First-principles data

- Ga4Na9 (No. 63), on the lattice of Na9Sn4: LDA DOS within ~0.4 eV of EF 0.459 states/eV per atom
- SeTeV, two-dimensional structure, on the lattice of NbTeSe: LDA nearest-neighbor distance averaged over all atoms 2.541 Å, vertical height h between the lowest and highest atoms 3.198 Å, ⟨d⟩ from the V site to its 6 NNs 2.580 Å
- GeNi3PdSi3 (No. 6), -1% biaxial strain in the (100) plane: r²SCAN longest Ge–X distance (X = first-shell neighbor) 2.684 Å, relative change in the (100) interplanar spacing 0.870 %
- MoReS3Se (No. 156), -3% biaxial strain in the (0001) plane: PBE+D3(BJ) DOS within ~0.2 eV of EF 0.252 states/eV per atom, strain energy 21.18 meV per atom, mean biaxial stress (tension positive) -7.356 GPa
- ordered W0.5Mo0.5O3 (No. 85), +0.5% biaxial strain in the (001) plane: TPSS V/N 14 Å³ per atom
- Fe5Pt2Ru (No. 65): MACE-MPA-0 (machine-learned potential) (remark: without LO-TO splitting) maximum zone-center phonon frequency (no LO-TO splitting) 214 cm-1
- ordered HfS1.2Se0.8 (No. 156), -1% biaxial strain in the (0001) plane: PBE+D3(BJ) calculated energy gap 0.0 eV; vs expt.: unstrained HfS1.2Se0.8 (alloy, CdI2-type layered hexagonal, P-3m1): band gap 1.66 eV (300 K, optical absorption)
- CaMgAsI (Pmm2), +1% biaxial strain in the (001) plane: PET-OMat-S+D3(BJ) (machine-learned potential) strain energy 0.608 meV per atom, mean biaxial stress (tension positive) 0.278 GPa